At the hybrid DFT (HSE06) level, LaNd2TaO7 (space group Pnma, #62) (remark: 4f levels left out) shows a computed direct band gap of 5.23 eV.
According to hybrid DFT (HSE06), diboron trioxide (space group P-6, #174) has a computed direct band gap of 7.53 eV.
At the hybrid DFT (HSE06) level, dicalcium ferrite (space group P-3m1, #164) shows a computed direct band gap of 3.27 eV, a density of 3.94 g/cm3 and a ΔE vs. competing phases of 68 meV/atom. Measurements on Ca2Fe2O5 (srebrodolskite, Pnma) find a density of 4.03 g/cm³ (calculated from X-ray cell).
According to DFT (r2SCAN), palladium(IV) oxide (space group Pnma, #62) has a computed direct band gap of 0.96 eV.
At the hybrid DFT (HSE06) level, OsAs2Se (space group P21/c, #14) shows a computed direct band gap of 0.40 eV and a computed energy gap including spin-orbit interaction of 0.47 eV.
At the hybrid DFT (HSE06) level, ZnAl2GeAs4 (space group I-42m) shows a computed direct band gap of 1.78 eV, a computed energy gap including spin-orbit interaction of 1.51 eV, a density of 4.47 g/cm3 and a ΔE vs. competing phases of 6 meV/atom.
According to hybrid DFT (HSE06), Ba2WO2N2 (space group P21/c) has a computed direct band gap of 4.05 eV.
At the hybrid DFT (HSE06) level, InGa3N4 (space group I-42m) shows a computed direct band gap of 2.14 eV and a computed energy gap including spin-orbit interaction of 2.13 eV. In experiments on In0.25Ga0.75N (alloy, wurtzite, P63mc), the band gap is 2.71 eV (film, spectroscopic ellipsometry). In experiments on InGa3N4 (alloy, P63mc), the band gap is 2.55 eV (film, 105 nm, 295 K, optical transmission).